Relaxed structures from a DFT study of interstitial Pt in GeO2 (P3121)

They can include metastable forms and reference structures, such as a clean host or a free molecule. Learned potentials proposed many of the starting structures, and made any amorphous part.

A periodic cell (Ge24O48Pt, charge +4), relaxed in r2SCAN with forces of up to 0.36 eV/Å left:
73
Lattice="-4.9875 -8.6387 0 -9.9751 0 0 0 0 -11.3487" pbc="T T T"
Ge -5.884 -2.334 -11.273
Ge -11.038 -1.961 -11.274
Ge -8.749 -6.267 -11.172
O -4.651 -4.299 -10.99
O -6.594 -0.685 -10.86
O -1.741 -0.384 -10.861
O -9.324 -4.69 -10.736
O -12.992 -7.405 -10.366
O -8.893 -7.441 -9.892
O -11.349 -2.989 -9.872
O -6.352 -2.963 -9.684
Ge -2.79 -0.116 -9.458
Ge -7.547 -0.276 -9.363
Ge -5.348 -4.38 -9.299
Ge -10.317 -4.296 -9.315
O -6.273 -5.826 -8.975
O -3.827 -1.472 -9.023
O -11.283 -5.712 -8.908
O -8.799 -1.365 -8.874
O -11.589 -8.404 -7.993
O -6.827 -8.388 -8.011
O -4.2 -4.087 -8.009
O -9.277 -3.972 -7.92
Ge -3.615 -2.469 -7.579
Ge -11.106 -6.77 -7.515
Ge -6.169 -6.842 -7.511
Ge -8.627 -2.411 -7.429
O -1.934 -2.666 -7.074
O -4.487 -7.054 -7.041
O -9.445 -6.96 -6.928
O -6.96 -2.657 -6.929
O -4.398 -1.742 -6.167
O -11.957 -6.162 -6.107
O -6.937 -6.071 -6.093
O -9.449 -1.597 -6.089
Ge -8.632 -6.051 -5.694
Ge -1.182 -1.82 -5.739
Ge -13.636 -6.36 -5.648
Ge -6.041 -1.955 -5.6
O -1.866 -0.233 -5.285
O -4.204 -4.77 -5.099
O -9.084 -4.464 -5.143
O -6.604 -0.37 -5.009
O -13.825 -7.401 -4.206
O -11.29 -2.757 -4.224
O -8.919 -7.235 -4.069
O -6.18 -2.957 -4.14
Ge -5.284 -4.402 -3.781
Ge -10.188 -4.044 -3.808
Ge -7.805 -0.093 -3.754
Ge -2.774 -0.058 -3.819
O -11.132 -5.54 -3.542
O -6.393 -5.658 -3.286
O -3.837 -1.376 -3.345
O -8.685 -1.4 -3.051
Ge -10.298 -6.894 -2.883
O -6.878 -8.318 -2.353
O -11.578 -8.108 -2.438
O -9.245 -4.002 -2.322
O -4.158 -4.018 -2.292
Ge -6.288 -6.733 -1.887
Ge -3.484 -2.318 -1.899
Ge -8.499 -2.537 -1.69
O -1.852 -2.654 -1.382
O -4.627 -6.757 -1.325
O -6.827 -2.915 -1.295
O -9.877 -7.039 -1.12
O -12.103 -5.594 -0.858
Ge -3.835 -5.252 -0.891
O -7.239 -5.996 -0.62
O -4.386 -1.653 -0.555
Pt -11.803 -7.504 -0.427
O -9.33 -1.781 -0.331

A periodic cell (Ge24O48Pt, charge +4, atomic moments summing to 1.8 μB), relaxed in r2SCAN with forces of up to 0.29 eV/Å left:
73
Lattice="-4.9875 -8.6387 0 -9.9751 0 0 0 0 -11.3487" pbc="T T T"
Ge -11.027 -1.964 -11.262
Ge -8.716 -6.27 -11.227
Ge -5.91 -2.207 -11.248
O -4.625 -4.273 -10.941
O -1.718 -0.384 -10.856
O -9.32 -4.703 -10.774
O -6.607 -0.545 -10.779
O -13.222 -7.401 -10.322
O -8.866 -7.418 -9.916
O -11.332 -3.021 -9.88
O -6.358 -2.895 -9.687
Ge -2.772 -0.089 -9.464
Ge -10.288 -4.326 -9.332
Ge -5.372 -4.32 -9.271
Ge -7.708 -0.208 -9.311
O -3.802 -1.448 -9.02
O -11.267 -5.739 -8.934
O -6.316 -5.75 -8.945
O -8.85 -1.417 -8.855
O -11.668 -8.387 -7.986
O -6.798 -8.358 -8.029
O -4.191 -4.055 -8.011
O -9.258 -4.028 -7.929
Ge -3.576 -2.449 -7.581
Ge -11.113 -6.773 -7.516
Ge -6.169 -6.807 -7.514
Ge -8.608 -2.474 -7.422
O -4.474 -6.999 -7.082
O -1.898 -2.663 -7.083
O -6.935 -2.755 -6.962
O -9.455 -7 -6.935
O -4.381 -1.749 -6.17
O -11.947 -6.121 -6.117
O -6.944 -6.108 -6.068
O -9.409 -1.665 -6.069
Ge -13.625 -6.35 -5.66
Ge -8.645 -6.105 -5.683
Ge -1.143 -1.87 -5.714
Ge -6.035 -1.993 -5.647
O -1.831 -0.279 -5.279
O -6.682 -0.418 -5.174
O -4.189 -4.764 -5.089
O -9.099 -4.519 -5.133
O -13.826 -7.423 -4.258
O -11.282 -2.816 -4.213
O -8.914 -7.28 -4.082
O -6.164 -2.947 -4.148
Ge -5.279 -4.397 -3.783
Ge -10.173 -4.096 -3.776
Ge -7.777 -0.112 -3.831
Ge -2.758 -0.087 -3.829
O -11.117 -5.578 -3.475
O -6.397 -5.644 -3.286
O -3.823 -1.397 -3.333
O -8.708 -1.388 -3.109
Ge -10.312 -6.99 -2.882
O -11.546 -8.221 -2.567
O -6.867 -8.327 -2.361
O -9.207 -3.985 -2.309
O -4.169 -4.012 -2.257
Ge -6.276 -6.743 -1.909
Ge -3.497 -2.304 -1.864
Ge -8.503 -2.479 -1.727
O -4.592 -6.748 -1.379
O -6.824 -2.787 -1.281
O -1.874 -2.673 -1.346
O -9.853 -7.033 -1.135
Ge -3.906 -5.231 -0.856
O -12.13 -5.62 -0.83
O -7.16 -6.008 -0.593
O -4.387 -1.598 -0.526
O -9.33 -1.754 -0.346
Pt -11.793 -7.387 -0.232

A periodic cell (Ge24O48Pt, charge +2), relaxed in r2SCAN with forces of up to 0.21 eV/Å left:
73
Lattice="-4.9875 -8.6387 0 -9.9751 0 0 0 0 -11.3487" pbc="T T T"
Ge -3.763 -6.26 -11.34
Ge -6.12 -1.955 -11.313
Ge -1.262 -1.818 -11.335
O -4.228 -4.648 -10.862
O -6.79 -0.369 -10.87
O -1.892 -0.249 -10.895
Pt -10.381 -6.68 -10.832
O -8.904 -4.042 -10.774
O -13.732 -7.259 -9.896
O -11.327 -2.911 -9.924
O -6.23 -2.935 -9.864
O -8.782 -7.061 -9.772
Ge -7.856 -8.519 -9.461
Ge -5.186 -4.273 -9.399
Ge -10.088 -4.049 -9.429
Ge -7.768 -0.008 -9.426
O -10.953 -5.666 -9.119
O -6.21 -5.63 -8.98
O -3.787 -1.32 -8.997
O -8.76 -1.341 -8.881
O -11.6 -8.223 -8.157
O -6.779 -8.242 -8.084
O -4.1 -3.944 -8.053
O -9.276 -3.881 -7.894
Ge -10.976 -6.692 -7.571
Ge -6.089 -6.709 -7.589
Ge -3.489 -2.353 -7.595
Ge -8.509 -2.35 -7.442
O -4.415 -7.016 -7.118
O -6.832 -2.698 -7.078
O -1.819 -2.592 -7.073
O -9.359 -6.938 -6.974
O -11.91 -5.928 -6.303
O -6.857 -5.997 -6.159
O -4.31 -1.7 -6.165
O -9.326 -1.64 -6.042
Ge -13.555 -6.294 -5.749
Ge -5.965 -2.017 -5.693
Ge -8.494 -6.257 -5.593
Ge -11.027 -1.922 -5.636
O -6.722 -0.471 -5.283
O -4.155 -4.734 -5.183
O -1.714 -0.371 -5.144
O -9.067 -4.677 -5.017
O -13.718 -7.391 -4.354
O -6.213 -3.028 -4.271
O -8.771 -7.321 -4.201
O -11.206 -2.982 -4.208
Ge -7.868 -0.235 -3.98
Ge -10.229 -4.351 -3.757
Ge -5.213 -4.402 -3.816
Ge -2.787 -0.083 -3.776
O -11.358 -5.665 -3.425
O -6.28 -5.75 -3.425
O -8.846 -1.578 -3.36
O -3.817 -1.434 -3.34
O -11.888 -8.477 -2.511
O -4.275 -4.049 -2.353
O -6.831 -8.328 -2.331
Ge -11.311 -6.887 -2.187
O -9.312 -4.085 -2.123
Ge -6.226 -6.728 -1.961
Ge -3.664 -2.459 -1.905
Ge -8.679 -2.33 -1.776
O -9.661 -6.985 -1.407
O -4.593 -6.974 -1.351
O -7.037 -2.683 -1.303
O -2.002 -2.67 -1.348
O -7.148 -5.804 -0.751
Ge -8.811 -5.322 -0.661
O -12.027 -6.189 -0.644
O -4.499 -1.669 -0.56
O -9.579 -1.491 -0.538

A periodic cell (Ge24O48Pt), relaxed in r2SCAN with forces of up to 0.27 eV/Å left:
73
Lattice="-4.9875 -8.6387 0 -9.9751 0 0 0 0 -11.3487" pbc="T T T"
Ge -13.44 -6.497 -11.295
Ge -6.056 -2.076 -11.287
Ge -11.07 -1.949 -11.344
Pt -11.338 -7.373 -11.032
O -1.777 -0.405 -10.858
O -4.085 -4.91 -10.787
O -9.099 -4.679 -10.785
O -6.622 -0.647 -10.369
O -8.872 -7.402 -10.137
O -14.145 -7.584 -9.961
O -6.277 -3.271 -10.039
O -11.264 -3.032 -9.966
Ge -5.188 -4.531 -9.477
Ge -10.226 -4.355 -9.459
Ge -2.841 -0.061 -9.501
Ge -7.996 -0.078 -9.279
O -6.345 -5.752 -8.967
O -11.334 -5.638 -8.952
O -3.881 -1.396 -9.013
O -8.907 -1.508 -8.875
O -6.902 -8.322 -8.042
O -9.296 -4.079 -7.978
O -4.26 -4.035 -8.049
O -11.963 -8.214 -7.928
Ge -6.199 -6.784 -7.552
Ge -3.677 -2.438 -7.592
Ge -11.217 -6.672 -7.518
Ge -8.668 -2.527 -7.452
O -4.521 -6.975 -7.054
O -1.994 -2.6 -7.093
O -9.545 -6.95 -7.049
O -6.971 -2.689 -7.037
O -7.003 -6.034 -6.177
O -12.033 -5.888 -6.175
O -4.485 -1.713 -6.197
O -9.48 -1.732 -6.105
Ge -8.68 -6.215 -5.688
Ge -3.72 -6.187 -5.683
Ge -6.152 -1.916 -5.673
Ge -1.208 -1.881 -5.684
O -6.815 -0.339 -5.278
O -9.204 -4.595 -5.229
O -4.36 -4.62 -5.208
O -1.796 -0.295 -5.211
O -8.834 -7.267 -4.281
O -13.818 -7.239 -4.276
O -11.344 -2.922 -4.269
O -6.333 -2.906 -4.218
Ge -12.723 -8.544 -3.831
Ge -7.743 -8.549 -3.769
Ge -10.226 -4.208 -3.832
Ge -5.291 -4.248 -3.752
O -11.202 -5.609 -3.452
O -3.787 -1.25 -3.269
O -8.788 -1.199 -3.264
O -6.283 -5.605 -3.242
O -11.558 -8.184 -2.569
O -6.681 -8.228 -2.397
O -4.251 -3.888 -2.373
O -9.225 -3.841 -2.421
Ge -10.937 -6.61 -2.02
Ge -5.984 -6.693 -1.878
Ge -8.59 -2.287 -1.899
Ge -3.583 -2.334 -1.894
O -9.189 -6.721 -1.615
O -4.299 -6.96 -1.453
O -1.904 -2.574 -1.433
O -6.913 -2.505 -1.41
O -11.714 -5.585 -0.699
O -4.419 -1.697 -0.457
O -6.771 -6.035 -0.427
O -9.39 -1.669 -0.448
Ge -8.484 -6.204 -0.07

A periodic cell (Ge24O48Pt, charge +1, atomic moments summing to 0.9 μB), relaxed in r2SCAN:
73
Lattice="-4.9875 -8.6387 0 -9.9751 0 0 0 0 -11.3487" pbc="T T T"
Ge -6.111 -2.037 -11.336
O -4.2 -4.744 -10.861
O -1.727 -0.359 -10.875
O -6.856 -0.501 -10.822
O -8.949 -4.436 -10.739
Pt -10.547 -7.172 -10.588
O -13.854 -7.371 -9.961
O -11.265 -2.985 -9.971
O -8.592 -7.24 -9.881
O -6.231 -3.031 -9.898
Ge -5.194 -4.374 -9.434
Ge -10.11 -4.184 -9.419
Ge -7.863 -0.064 -9.407
Ge -2.667 -0.044 -9.425
O -11.113 -5.635 -9.027
O -3.776 -1.334 -8.978
O -6.252 -5.685 -8.949
O -8.838 -1.415 -8.898
O -11.798 -8.222 -8.063
O -4.159 -3.989 -8.056
O -6.667 -8.316 -8.017
O -9.267 -3.941 -7.901
Ge -3.574 -2.401 -7.575
Ge -11.115 -6.679 -7.542
Ge -6.102 -6.721 -7.527
Ge -8.578 -2.387 -7.437
O -9.448 -6.931 -7.07
O -6.886 -2.623 -7.053
O -1.886 -2.579 -7.107
O -4.426 -6.937 -7.041
O -6.956 -6.01 -6.158
O -11.941 -5.892 -6.212
O -4.381 -1.703 -6.167
O -9.399 -1.63 -6.078
Ge -8.628 -6.232 -5.663
Ge -3.617 -6.199 -5.659
Ge -6.048 -1.924 -5.66
Ge -1.125 -1.863 -5.681
O -6.71 -0.343 -5.253
O -4.273 -4.647 -5.168
O -1.786 -0.306 -5.203
O -9.231 -4.658 -5.15
O -13.704 -7.265 -4.259
O -8.888 -7.335 -4.307
O -11.314 -2.913 -4.28
O -6.296 -2.948 -4.244
Ge -12.681 -8.628 -3.832
Ge -5.287 -4.308 -3.76
Ge -10.275 -4.237 -3.789
Ge -2.831 -0.006 -3.812
O -6.342 -5.651 -3.33
O -11.392 -5.523 -3.309
O -3.844 -1.359 -3.319
O -8.745 -1.285 -3.293
O -11.572 -8.283 -2.483
O -6.84 -8.281 -2.386
O -9.31 -3.88 -2.355
O -4.295 -3.962 -2.337
Ge -11.004 -6.683 -2.056
Ge -6.186 -6.717 -1.935
Ge -3.638 -2.388 -1.897
Ge -8.595 -2.345 -1.895
O -9.271 -6.609 -1.671
O -4.501 -6.996 -1.472
O -6.941 -2.685 -1.395
O -1.966 -2.639 -1.405
O -11.966 -6.297 -0.531
O -6.894 -5.995 -0.484
O -4.467 -1.668 -0.499
O -9.422 -1.633 -0.505
Ge -8.601 -6.052 -0.058
Ge -3.73 -6.348 -0.046
Ge -1.115 -1.925 -0.036

A periodic cell (Ge24O48Pt, charge +3, atomic moments summing to 0.9 μB), relaxed in r2SCAN with forces of up to 0.37 eV/Å left:
73
Lattice="-4.9875 -8.6387 0 -9.9751 0 0 0 0 -11.3487" pbc="T T T"
Ge -11.034 -1.959 -11.278
Ge -8.701 -6.278 -11.224
Ge -5.954 -2.201 -11.224
O -4.623 -4.365 -10.994
O -9.279 -4.703 -10.763
O -1.725 -0.385 -10.843
O -6.569 -0.586 -10.698
O -13.205 -7.392 -10.328
O -8.844 -7.408 -9.894
O -11.328 -3.012 -9.893
O -6.365 -2.996 -9.704
Ge -2.78 -0.103 -9.453
Ge -10.295 -4.33 -9.357
Ge -5.341 -4.403 -9.346
Ge -7.698 -0.169 -9.324
O -6.299 -5.814 -8.961
O -3.82 -1.459 -9.022
O -11.27 -5.728 -8.921
O -8.842 -1.39 -8.862
O -6.818 -8.389 -8
O -4.197 -4.098 -8.047
O -11.704 -8.372 -7.942
O -9.285 -4.01 -7.941
Ge -3.614 -2.488 -7.602
Ge -11.128 -6.764 -7.506
Ge -6.175 -6.833 -7.51
Ge -8.629 -2.455 -7.447
O -4.484 -7.021 -7.063
O -1.936 -2.677 -7.086
O -9.471 -6.992 -6.915
O -6.971 -2.765 -6.949
O -4.411 -1.781 -6.189
O -11.962 -6.087 -6.115
O -6.952 -6.114 -6.072
O -9.449 -1.656 -6.094
Ge -3.66 -6.341 -5.658
Ge -8.648 -6.107 -5.664
Ge -6.064 -1.994 -5.65
Ge -1.18 -1.863 -5.732
O -1.867 -0.28 -5.269
O -6.703 -0.416 -5.189
O -4.226 -4.76 -5.102
O -9.094 -4.509 -5.136
O -13.828 -7.414 -4.258
O -11.297 -2.812 -4.23
O -8.915 -7.259 -4.069
O -6.165 -2.934 -4.141
Ge -5.274 -4.38 -3.76
Ge -10.178 -4.08 -3.787
Ge -7.763 -0.089 -3.822
Ge -2.765 -0.068 -3.798
O -11.117 -5.563 -3.496
O -6.41 -5.617 -3.273
O -3.839 -1.369 -3.307
O -8.7 -1.376 -3.123
Ge -10.323 -6.958 -2.856
O -11.535 -8.208 -2.577
O -6.843 -8.299 -2.358
O -9.213 -3.964 -2.322
O -4.149 -4.018 -2.277
Ge -6.239 -6.717 -1.896
Ge -3.523 -2.319 -1.856
Ge -8.501 -2.461 -1.735
O -4.545 -6.755 -1.442
O -1.868 -2.61 -1.388
O -6.831 -2.785 -1.289
O -9.799 -7.049 -1.143
Ge -3.772 -5.287 -0.87
O -12.032 -5.492 -0.74
O -7.129 -6.019 -0.564
O -4.397 -1.651 -0.495
O -9.337 -1.751 -0.355
Pt -11.732 -7.376 -0.207

A periodic cell (Ge24O48Pt, charge +5, atomic moments summing to 0.9 μB), relaxed in r2SCAN with forces of up to 0.23 eV/Å left:
73
Lattice="-4.9875 -8.6387 0 -9.9751 0 0 0 0 -11.3487" pbc="T T T"
Ge -8.794 -6.266 -11.205
Ge -10.957 -1.988 -11.236
O -6.55 -0.691 -11.072
O -4.794 -4.166 -10.917
O -1.655 -0.396 -10.879
O -9.371 -4.708 -10.717
O -12.939 -7.582 -10.289
O -8.899 -7.48 -9.966
O -11.34 -3.012 -9.844
O -6.335 -2.652 -9.69
Ge -2.732 -0.084 -9.505
Ge -7.353 -0.61 -9.413
Ge -10.337 -4.34 -9.268
Ge -5.484 -4.161 -9.153
O -3.741 -1.448 -9.039
O -11.327 -5.756 -8.902
O -6.419 -5.602 -8.899
O -8.771 -1.418 -8.831
O -11.389 -8.557 -8.123
O -6.791 -8.285 -8.072
O -4.237 -3.97 -7.964
O -9.286 -4.029 -7.875
Ge -11.095 -6.895 -7.575
Ge -3.552 -2.379 -7.557
Ge -6.199 -6.738 -7.518
Ge -8.632 -2.466 -7.382
O -4.507 -6.936 -7.098
O -9.416 -6.974 -6.999
O -1.886 -2.633 -7.045
O -6.936 -2.715 -6.942
O -4.382 -1.669 -6.165
O -11.923 -6.38 -6.112
O -6.968 -6.049 -6.059
O -9.4 -1.633 -6.023
Ge -13.619 -6.404 -5.665
Ge -8.68 -6.036 -5.742
Ge -1.143 -1.82 -5.68
Ge -6.011 -1.996 -5.61
O -1.829 -0.221 -5.288
O -4.068 -4.796 -5.052
O -9.167 -4.486 -5.132
O -6.616 -0.436 -5
O -13.881 -7.478 -4.253
O -6.128 -3.013 -4.161
O -11.294 -2.761 -4.171
O -8.969 -7.262 -4.095
Ge -2.787 -0.051 -3.853
Ge -5.213 -4.44 -3.79
Ge -10.208 -4.065 -3.752
Ge -7.857 -0.161 -3.792
O -11.193 -5.536 -3.459
O -3.78 -1.43 -3.385
O -6.309 -5.702 -3.297
O -8.704 -1.446 -3.014
Ge -10.338 -6.935 -2.919
O -6.924 -8.326 -2.356
O -11.661 -8.099 -2.448
O -9.207 -4.058 -2.304
O -4.115 -4.027 -2.243
Ge -6.32 -6.752 -1.885
Ge -3.334 -2.325 -1.94
Ge -8.459 -2.593 -1.675
O -1.73 -2.695 -1.372
O -6.771 -2.985 -1.324
O -4.69 -6.731 -1.193
O -9.961 -7.012 -1.138
Ge -3.994 -5.182 -0.795
O -7.302 -5.966 -0.675
O -12.225 -5.639 -0.722
O -4.25 -1.654 -0.6
Pt -11.887 -7.52 -0.427
O -9.234 -1.849 -0.273
Ge -5.744 -2.373 -0.04

A periodic cell (Ge24O48Pt, charge +6), relaxed in r2SCAN with forces of up to 0.18 eV/Å left:
73
Lattice="-4.9875 -8.6387 0 -9.9751 0 0 0 0 -11.3487" pbc="T T T"
Ge -8.806 -6.266 -11.22
Ge -10.946 -1.988 -11.243
O -6.57 -0.728 -11.12
O -4.811 -4.159 -10.934
O -1.622 -0.388 -10.856
O -9.384 -4.713 -10.705
O -12.866 -7.602 -10.254
O -8.912 -7.481 -9.975
O -11.349 -3.009 -9.845
O -6.315 -2.628 -9.704
Ge -2.736 -0.069 -9.515
Ge -7.269 -0.727 -9.424
Ge -10.345 -4.34 -9.26
Ge -5.473 -4.158 -9.173
O -3.73 -1.445 -9.031
O -11.363 -5.731 -8.852
O -6.437 -5.577 -8.9
O -8.747 -1.419 -8.828
O -11.315 -8.589 -8.166
O -6.826 -8.261 -8.057
O -4.224 -3.973 -7.983
O -9.283 -4.024 -7.875
Ge -11.08 -6.929 -7.583
Ge -3.539 -2.393 -7.551
Ge -6.228 -6.702 -7.514
Ge -8.641 -2.454 -7.369
O -4.527 -6.919 -7.116
O -9.407 -6.967 -6.998
O -1.868 -2.624 -7.046
O -6.932 -2.672 -6.949
O -4.377 -1.664 -6.173
O -11.939 -6.45 -6.121
O -6.979 -6.03 -6.045
O -9.404 -1.622 -6.01
Ge -13.638 -6.427 -5.664
Ge -8.692 -6.037 -5.718
Ge -1.149 -1.804 -5.665
Ge -6.004 -1.983 -5.599
O -1.831 -0.203 -5.285
O -4.061 -4.812 -5.058
O -9.207 -4.477 -5.147
O -6.594 -0.429 -4.959
O -13.91 -7.509 -4.266
O -6.126 -3.028 -4.176
O -11.316 -2.756 -4.166
O -8.977 -7.247 -4.095
Ge -5.201 -4.447 -3.788
Ge -7.871 -0.174 -3.782
Ge -2.785 -0.03 -3.845
Ge -10.23 -4.061 -3.748
O -11.215 -5.537 -3.471
O -3.785 -1.411 -3.393
O -6.306 -5.698 -3.293
O -8.713 -1.47 -3.019
Ge -10.357 -6.933 -2.922
O -11.712 -8.059 -2.428
O -6.932 -8.312 -2.342
O -9.222 -4.077 -2.304
O -4.102 -4.018 -2.256
Ge -3.324 -2.317 -1.959
Ge -6.316 -6.74 -1.874
Ge -8.453 -2.618 -1.681
O -6.764 -3.018 -1.352
O -1.717 -2.676 -1.382
O -4.685 -6.722 -1.188
O -9.977 -7.016 -1.141
Ge -3.974 -5.175 -0.806
O -7.305 -5.958 -0.663
O -12.224 -5.615 -0.654
O -4.228 -1.659 -0.602
Pt -11.89 -7.515 -0.413
O -9.22 -1.874 -0.269
Ge -5.734 -2.386 -0.081

A periodic cell (Ge24O48Pt, charge +2), relaxed in r2SCAN with forces of up to 0.16 eV/Å left:
73
Lattice="-4.9875 -8.6387 0 -9.9751 0 0 0 0 -11.3487" pbc="T T T"
Ge -6.338 -1.953 -11.275
O -9.281 -4.623 -10.977
O -2.014 -0.203 -10.972
O -4.346 -4.56 -10.935
O -7.332 -0.507 -10.736
Pt -9.117 -1.489 -10.4
O -10.858 -2.544 -10.063
O -8.859 -7.169 -9.859
O -13.795 -7.005 -9.825
O -6.32 -2.907 -9.806
Ge -10.111 -4.129 -9.517
Ge -7.802 -8.504 -9.399
Ge -5.231 -4.249 -9.425
Ge -12.724 -8.197 -9.157
O -6.248 -5.58 -8.902
O -11.219 -5.338 -8.895
O -3.743 -1.284 -8.942
O -8.631 -1.008 -8.525
O -6.598 -8.236 -8.141
O -11.382 -8.001 -8.108
O -4.11 -3.931 -8.104
O -9.05 -3.818 -8.146
Ge -5.934 -6.7 -7.577
Ge -3.5 -2.373 -7.564
Ge -10.834 -6.411 -7.528
Ge -8.427 -2.393 -7.351
O -4.22 -6.972 -7.163
O -1.795 -2.586 -7.163
O -9.179 -6.803 -7.117
O -6.741 -2.627 -7.008
O -6.686 -6.115 -6.081
O -11.763 -5.912 -6.115
O -4.255 -1.772 -6.086
O -9.34 -1.789 -5.999
Ge -13.435 -6.296 -5.688
Ge -8.373 -6.311 -5.614
Ge -11.051 -2.029 -5.644
Ge -5.916 -2.002 -5.562
O -9.108 -4.767 -5.174
O -4.202 -4.788 -5.167
O -1.716 -0.489 -5.098
O -6.566 -0.429 -5.125
O -13.694 -7.411 -4.35
O -8.733 -7.402 -4.278
O -11.318 -3.17 -4.326
O -6.281 -3.134 -4.256
Ge -10.285 -4.518 -3.879
Ge -5.319 -4.551 -3.826
Ge -2.807 -0.157 -3.757
Ge -7.686 -0.091 -3.805
O -8.732 -1.467 -3.454
O -6.345 -5.904 -3.356
O -11.316 -5.844 -3.362
O -3.969 -1.418 -3.329
O -9.349 -4.113 -2.421
O -6.824 -8.476 -2.285
O -11.836 -8.381 -2.285
O -4.48 -4.103 -2.328
Ge -8.683 -2.544 -2.091
Ge -6.205 -6.856 -1.866
Ge -11.171 -6.796 -1.882
Ge -3.998 -2.472 -1.916
O -9.517 -7.042 -1.34
O -4.54 -7.047 -1.309
O -2.348 -2.793 -1.332
O -7.145 -2.733 -1.285
O -9.779 -1.655 -0.926
O -4.741 -1.6 -0.555
O -11.993 -6.042 -0.503
O -7.014 -6.036 -0.532
Ge -1.505 -1.722 -0.291
Ge -8.678 -6.242 -0.015
Ge -3.711 -6.139 -0.048

A periodic cell (Ge24O48Pt, charge +1, atomic moments summing to 0.9 μB), relaxed in r2SCAN with forces of up to 0.14 eV/Å left:
73
Lattice="-4.9875 -8.6387 0 -9.9751 0 0 0 0 -11.3487" pbc="T T T"
Ge -13.482 -6.526 -11.266
Ge -6.04 -2.107 -11.284
Ge -11.085 -1.999 -11.347
Pt -11.309 -7.339 -10.888
O -9.022 -4.681 -10.822
O -1.769 -0.456 -10.832
O -4.064 -4.937 -10.74
O -6.721 -0.655 -10.447
O -8.831 -7.413 -10.145
O -14.144 -7.648 -9.965
O -6.267 -3.271 -10.013
O -11.288 -3.135 -10.001
Ge -5.199 -4.548 -9.45
Ge -10.167 -4.389 -9.514
Ge -2.836 -0.095 -9.485
Ge -8.055 -0.187 -9.26
O -11.144 -5.877 -9.161
O -6.347 -5.786 -8.972
O -3.931 -1.391 -9.01
O -8.953 -1.615 -8.866
O -6.9 -8.346 -8.03
O -9.366 -4.141 -7.963
O -4.274 -4.046 -8.028
O -11.983 -8.293 -7.94
Ge -11.204 -6.759 -7.565
Ge -3.732 -2.432 -7.583
Ge -6.22 -6.8 -7.533
Ge -8.731 -2.591 -7.396
O -2.038 -2.559 -7.11
O -9.555 -6.998 -7.025
O -4.546 -7.008 -7.028
O -7.028 -2.664 -6.987
O -12.058 -5.824 -6.356
O -7.034 -6.006 -6.191
O -4.53 -1.699 -6.194
O -9.532 -1.715 -6.099
Ge -8.705 -6.189 -5.69
Ge -3.699 -6.166 -5.719
Ge -1.277 -1.801 -5.715
Ge -6.185 -1.896 -5.631
O -9.218 -4.539 -5.3
O -4.328 -4.598 -5.232
O -6.735 -0.29 -5.157
O -1.86 -0.218 -5.231
O -13.713 -7.158 -4.261
O -11.38 -2.834 -4.284
O -8.855 -7.186 -4.238
O -6.348 -2.926 -4.205
Ge -10.219 -4.091 -3.908
Ge -7.779 -8.502 -3.762
Ge -5.268 -4.248 -3.775
Ge -12.669 -8.471 -3.734
O -11.19 -5.508 -3.522
O -6.231 -5.631 -3.272
O -3.822 -1.203 -3.258
O -8.744 -1.125 -3.195
O -9.222 -3.805 -2.478
O -6.681 -8.231 -2.403
O -11.591 -8.04 -2.386
O -4.248 -3.875 -2.384
Ge -10.871 -6.445 -2.087
Ge -5.935 -6.713 -1.914
Ge -8.577 -2.281 -1.882
Ge -3.589 -2.316 -1.911
O -9.197 -6.737 -1.563
O -4.253 -6.992 -1.454
O -1.913 -2.586 -1.452
O -6.902 -2.527 -1.403
O -11.686 -5.639 -0.676
O -4.415 -1.695 -0.452
O -6.697 -6.059 -0.444
O -9.395 -1.726 -0.417
Ge -8.396 -6.222 -0.062

A periodic cell (Ge24O48Pt, charge +1, atomic moments summing to 0.9 μB), relaxed in r2SCAN with forces of up to 0.18 eV/Å left:
73
Lattice="-4.9875 -8.6387 0 -9.9751 0 0 0 0 -11.3487" pbc="T T T"
Ge -13.567 -6.224 -11.326
Ge -1.085 -1.856 -11.289
Pt -4.359 -0.086 -11.083
O -4.229 -4.644 -10.874
O -9.234 -4.498 -10.881
O -7.026 -0.547 -10.939
O -1.276 -0.222 -10.643
O -8.639 -7.092 -9.954
O -13.727 -7.223 -9.883
O -6.441 -3.126 -9.932
O -11.329 -2.959 -9.932
Ge -5.242 -4.338 -9.459
Ge -7.537 -8.554 -9.443
Ge -10.259 -4.26 -9.436
Ge -7.816 -0.009 -9.436
O -11.236 -5.654 -9.002
O -6.204 -5.722 -8.966
O -3.648 -1.268 -8.982
O -8.871 -1.298 -8.884
O -11.633 -8.299 -8.158
O -4.257 -3.892 -8.072
O -9.218 -3.951 -8.05
O -6.763 -8.212 -7.909
Ge -11.043 -6.727 -7.607
Ge -3.574 -2.347 -7.574
Ge -6.036 -6.668 -7.484
Ge -8.613 -2.388 -7.512
O -9.369 -6.966 -7.113
O -6.918 -2.599 -7.093
O -1.91 -2.608 -7.067
O -4.371 -6.974 -7.028
O -11.844 -6.058 -6.179
O -4.407 -1.663 -6.176
O -6.901 -5.926 -6.138
O -9.416 -1.732 -6.086
Ge -8.579 -6.246 -5.706
Ge -6.08 -1.921 -5.696
Ge -13.502 -6.286 -5.637
Ge -1.129 -1.93 -5.636
O -9.286 -4.695 -5.25
O -4.155 -4.698 -5.209
O -6.734 -0.369 -5.185
O -1.724 -0.359 -5.111
O -8.761 -7.256 -4.262
O -11.366 -3.025 -4.265
O -6.246 -2.993 -4.3
O -13.733 -7.323 -4.225
Ge -10.352 -4.409 -3.882
Ge -5.206 -4.334 -3.844
Ge -7.732 -0.05 -3.766
Ge -7.745 -8.594 -3.742
O -11.34 -5.77 -3.362
O -6.225 -5.68 -3.354
O -8.819 -1.373 -3.345
O -3.86 -1.24 -3.238
O -11.694 -8.345 -2.353
O -9.405 -4.071 -2.426
O -4.199 -3.973 -2.427
O -6.776 -8.226 -2.305
Ge -8.744 -2.505 -2.005
Ge -11.124 -6.739 -1.906
Ge -6.044 -6.675 -1.915
Ge -3.67 -2.388 -1.922
O -7.096 -2.884 -1.497
O -4.4 -6.952 -1.37
O -9.432 -6.943 -1.293
O -2.045 -2.464 -1.292
O -6.863 -5.844 -0.567
O -4.774 -1.864 -0.592
O -9.421 -1.784 -0.552
O -11.892 -6.023 -0.493
Ge -8.515 -5.993 -0.049
Ge -6.471 -2.161 -0.04
